DFT results

Calculations on ordered ZnS0.5Te0.5 (space group P-4m2) (ε_biax = -1% in the (001) plane) with DFT (PBE) (remark: doubtful) yield a mean electronic dielectric constant ε∞ of 7.709.
With DFT (PBE), we obtain for ordered Hf0.5Zr0.5S2 (space group I-4m2) (remark: doubtful) a mean electronic dielectric constant ε∞ of 9.942 and a directionally averaged long-wavelength refractive index of 3.153.
Calculations on NaI (space group Fm-3m) with DFT (PBEsol) yield a mean electronic dielectric constant ε∞ of 3.471, a directionally averaged long-wavelength refractive index of 1.863 and a birefringence Δn (ne − no) of 0.000. Experiment gives it an electronic permittivity of 3.03 (NaCl type, infrared reflectivity oscillator fit) and a refractive index of 1.775 (NaCl type, at 589 nm, 291 K).
Calculations on cadmium aluminum selenide (space group Fd-3m) with DFT (PBE) (remark: doubtful) yield a mean electronic dielectric constant ε∞ of 8.201 and a directionally averaged long-wavelength refractive index of 2.864.
With DFT (PBE), we obtain for MgCdZnO3 (magnesium cadmium zinc oxide) (space group Imm2) (uniaxially strained by -3% along [100]) (remark: doubtful) a mean electronic dielectric constant ε∞ of 5.130 and a directionally averaged long-wavelength refractive index of 2.265.
With DFT (PBE), we obtain for KTaO3 (space group Pm-3m) a mean electronic dielectric constant ε∞ of 5.357, a directionally averaged long-wavelength refractive index of 2.314 and a birefringence Δn (ne − no) of 0.000. Experimentally, it has an electronic permittivity of 4.592 and a refractive index of 2.24 (cubic perovskite, at 633 nm, 298 K).
With RPBE, we obtain for ordered Ga0.5Al0.5N (space group P3m1) a mean electronic dielectric constant ε∞ of 5.140, a directionally averaged long-wavelength refractive index of 2.267 and a birefringence Δn (ne − no) of 0.040. Experimentally, Ga0.5Al0.5N (alloy, P63mc) has an electronic permittivity of 4.4 (film, in the basal plane, infrared ellipsometry).
With DFT (PBEsol), we obtain for AgTaO3 (space group R-3c) a mean electronic dielectric constant ε∞ of 6.993 and a directionally averaged long-wavelength refractive index of 2.644.
With r2SCAN meta-GGA, we obtain for GeSi2N4 (space group Pm) (at 20 GPa) a mean electronic dielectric constant ε∞ of 4.184.
With PBE+D3(BJ), we obtain for monoclinic sodium hydroxide (uniaxially strained by -2% along [100]) a mean electronic dielectric constant ε∞ of 2.336 and a directionally averaged long-wavelength refractive index of 1.528. As measured, unstrained NaOH (orthorhombic, Cmcm) has a refractive index of 1.47 (at 589 nm, middle principal value).
With PBE+D3(BJ), we obtain for ordered In0.5Ga0.5S (space group P63mc) (remark: doubtful) a mean electronic dielectric constant ε∞ of 6.831 and a directionally averaged long-wavelength refractive index of 2.614.
Calculations on zinc-blende BeS (space group F-43m) with PBEsol+D3(BJ)-ATM yield a mean electronic dielectric constant ε∞ of 5.425, a directionally averaged long-wavelength refractive index of 2.329 and a birefringence Δn (ne − no) of 0.000.
With DFT (PBE), we obtain for ordered AlSb0.25As0.75 (space group P-43m) (remark: doubtful) a mean electronic dielectric constant ε∞ of 10.56.
With DFT (PBEsol), we obtain for CsCl-type rubidium chloride a mean electronic dielectric constant ε∞ of 2.752, a directionally averaged long-wavelength refractive index of 1.659 and a birefringence Δn (ne − no) of 0.000. Experimentally, RbCl (Fm-3m) has a refractive index of 1.46 (at 10600 nm). Experimentally, RbCl (NaCl structure, Fm-3m) has an electronic permittivity of 2.19 (square of refractive index).
Calculations on aluminum antimonide with PBE+D3 yield a mean electronic dielectric constant ε∞ of 11.85, a directionally averaged long-wavelength refractive index of 3.442 and a birefringence Δn (ne − no) of 0.000. In the lab, it shows an electronic permittivity of 9.88 (zincblende, 300 K) and a refractive index of 3.5 (at the band-gap energy).
Calculations on rock-salt cesium chloride with DFT-LDA yield a mean electronic dielectric constant ε∞ of 2.644, a directionally averaged long-wavelength refractive index of 1.626 and a birefringence Δn (ne − no) of 0.000. In the lab, it shows a refractive index of 1.534 (at 589 nm, 6-coordinate polymorph). In the lab, CsCl (Pm-3m) shows an electronic permittivity of 2.62.
With DFT (PBE), we obtain for potassium tetrafluoroaluminate (space group I-4m2) (under +3% shear between [100] and [001]) a mean electronic dielectric constant ε∞ of 1.820.
Calculations on magnesium silicon nitride (space group P3m1) (ε_biax = +1% in the (0001) plane) with RPBE (remark: doubtful) yield a mean electronic dielectric constant ε∞ of 4.850 and a directionally averaged long-wavelength refractive index of 2.202.
Calculations on Zr5SiN8 (space group F-43m) with DFT (PBE) (remark: doubtful) yield a mean electronic dielectric constant ε∞ of 11.23 and a directionally averaged long-wavelength refractive index of 3.351.
With DFT (PBE), we obtain for ordered AlP0.5As0.25Sb0.25 (space group Pmm2) (uniaxially strained by +1.5% along [100]) (remark: doubtful) a mean electronic dielectric constant ε∞ of 9.665 and a directionally averaged long-wavelength refractive index of 3.109.
Calculations on HfO2 (space group P42/nmc) (+0.8% uniaxial strain along [100]) with r2SCAN meta-GGA yield a mean electronic dielectric constant ε∞ of 4.730 and a directionally averaged long-wavelength refractive index of 2.175. Experiment gives unstrained HfO2 (phase not stated) an electronic permittivity of 4 (from refractive index squared) and a refractive index of 1.95 (infrared).
Calculations on LaOBiTe2 (space group P4/nmm) with PBE+D3(BJ) (remark: doubtful) yield a mean electronic dielectric constant ε∞ of 26.93 and a directionally averaged long-wavelength refractive index of 5.189.
With DFT (PBE), we obtain for ordered Ga0.5Al0.5As (space group P3m1) (remark: doubtful) a mean electronic dielectric constant ε∞ of 12.50.
With DFT (PBE), we obtain for OsPAs (space group Pmn21) (at 8 GPa) (remark: doubtful) a mean electronic dielectric constant ε∞ of 18.72 and a directionally averaged long-wavelength refractive index of 4.327.
With r2SCAN meta-GGA, we obtain for BaLiAgGeSe4 (space group I-4) (uniaxially strained by +1% along [001]) (remark: doubtful) a mean electronic dielectric constant ε∞ of 5.929 and a directionally averaged long-wavelength refractive index of 2.435.
Calculations on thallium hexafluorosilicate (space group Fm-3m) with DFT-LDA yield a mean electronic dielectric constant ε∞ of 2.683, a directionally averaged long-wavelength refractive index of 1.638 and a birefringence Δn (ne − no) of 0.000. In the lab, it shows a refractive index of 1.546 (powder, at 589 nm, grain immersion in white light).
Calculations on ordered Mg0.25Cd0.5Zn0.25Te (space group P3m1) with DFT (PBEsol) (remark: doubtful) yield a mean electronic dielectric constant ε∞ of 7.938 and a directionally averaged long-wavelength refractive index of 2.817.
With PBE+D3(BJ), we obtain for wurtzite cadmium sulfide (space group P63mc) (remark: doubtful) a mean electronic dielectric constant ε∞ of 6.042 and a directionally averaged long-wavelength refractive index of 2.458. In the lab, it shows an electronic permittivity of 5.2 and a refractive index of 2.529 (wurtzite).
With DFT (PBE), we obtain for w-boron nitride (space group P63mc) a mean electronic dielectric constant ε∞ of 4.543. Experimentally, BN (cubic, F-43m) has an electronic permittivity of 4.5 (300 K).
Calculations on potassium tetrabromopalladate(II) (space group P4/mmm) (using the K2PdCl4 cell parameters) with DFT (PBEsol) (remark: doubtful) yield a mean electronic dielectric constant ε∞ of 3.682 and a directionally averaged long-wavelength refractive index of 1.919.
With DFT (PBE), we obtain for YScInN3 (space group I4mm) (-2% biaxial strain in the (100) plane) (remark: doubtful) a mean electronic dielectric constant ε∞ of 10.45 and a directionally averaged long-wavelength refractive index of 3.233.
Calculations on BaMoS4 (barium molybdenum sulfide) (space group I41/a) with DFT (PBEsol) (remark: doubtful) yield a mean electronic dielectric constant ε∞ of 7.064 and a directionally averaged long-wavelength refractive index of 2.658.